Calculations on Ba3In2O5Cl2 (I4/mmm) with PBEsol yield a Hill shear modulus of 33.67 GPa, a polycrystalline Young's modulus (Hill) of 87.58 GPa, a C11 of 136.7 GPa, a C12 of 85.28 GPa and a C13 of 40.72 GPa. Calculations on CaTiO3 (calcium titanium trioxide) (R3m) with PBE yield a wavenumber of the lowest-lying optical phonon at the Brillouin zone centre (negative if imaginary) of 37.89 cm-1, an average high-frequency dielectric constant of 5.641, a long-wavelength index of refraction (isotropic average) of 2.375 and a birefringence n∥ − n⊥ relative to the optic axis of -0.100. Experiment gives CaTiO3 (perovskite, Pnma) an electronic permittivity of 6.3 and a size of the birefringence of 0.017 (at 589 nm). Experiment gives CaTiO3 (perovskite, optically isometric) a refractive index of 2.38 (at 589 nm, stabilised by a few per cent calcium aluminate in solid solution). With PBE+D3, we obtain for ZnSiN2 (zinc silicon nitride) (R3m) a calculated Eg (direct) of 0.661 eV. Calculations on Pd2GeIn (C222) with SCAN yield a DOS within ~0.2 eV of EF of 0.477 states/eV per atom and a mean magnitude of the group velocity on the Fermi surface of 5.910 10⁵ m/s. With r2SCAN, we obtain for Hg5SSe2Te2 (Imm2) a volume of 31.2 Å^3/atom. Calculations on Ge2STe (P4/mmm) with LDA yield a calculated electronic band gap of 0.00 eV. Calculations on RbMnAs3O9 (P-6c2) with PBE+U yield a volume of 17.1 Å^3/atom. With PBE, we obtain for Si3Ge2Sn (P3m1) (-2% uniaxial strain along [1-100]) an average transverse strain of 0.465 %. With LDA, we obtain for Te (tellurium) (Pm-3m) (pressure: 2 GPa) a volume of 29.8 Å^3/atom. When Te (P3221) at ambient pressure is measured, the volume is 33.77 Å³/atom (diffraction). Calculations on cubic double perovskite Ba2BiSbO6 ((001) biaxial strain, ε = +2.4%) with GLLB-SC yield a me* of 0.36 m0. Calculations on thortveitite (scandium pyrosilicate) (C2/m) ((001) in-plane biaxial strain of -3%, no out-of-plane cell relaxation) with rigid-ion Morse (force field) yield an elastic strain energy of 27.37 meV per atom and a mean biaxial stress (tension positive) of -13.58 GPa. Calculations on HfGeO4 (hafnium germanate) (Cmmm) with PBEsol yield a bulk modulus B0 of 220 GPa. In the lab, HfGeO4 (I41/a) shows a bulk modulus of 242 GPa.